Simulation summary

- cadmium tantalum aluminum boride Cd<sub>2</sub>TaAlB<sub>8</sub> in P6/mmm, no. 191: HSE06 theoretical band gap 0.00 eV
- VPtGa in F-43m: SCAN theoretical band gap 0.61 eV
- TiRh<sub>2</sub>Ga intermetallic in I4/mmm, no. 139: HISS theoretical band gap 0.00 eV
- ZnIn<sub>2</sub>GeN<sub>4</sub> in I-42m, no. 121: PBE0 theoretical band gap 2.15 eV
- K<sub>2</sub>MgGeSe<sub>4</sub> in I-42m, no. 121, (110)-plane biaxial strain: +3.6%: LDA theoretical band gap 1.73 eV
- chalcopyrite MgSiAs2 in I-42d: PBE0 theoretical band gap 2.47 eV [observed: band gap = 1.83 eV]
- VRu<sub>2</sub>Zn intermetallic in P4/mmm, no. 123, at a pressure of 16 GPa: M06-SX theoretical band gap 0.00 eV
- lanthanum iron manganese silicide LaFeMnSi<sub>2</sub> in I-4m2, no. 119: HSE06 theoretical band gap 0.00 eV
- barium magnesium germanide Ba<sub>2</sub>Mg<sub>3</sub>Ge in R-3m, no. 166: HSE06 theoretical band gap 0.00 eV
- magnesium cadmium oxide Mg<sub>2</sub>CdO<sub>3</sub> in P4/nmm, no. 129, lattice parameters set to Mg<sub>2</sub>ZnO<sub>3</sub> values: HSE06 theoretical band gap 2.58 eV
- LaRhGa<sub>3</sub> intermetallic in Fmm2, no. 42: PBEsol+DMFT theoretical band gap 0.00 eV
- LaHO<sub>2</sub> in P2<sub>1</sub>/m, no. 11: HSE06 theoretical band gap 5.45 eV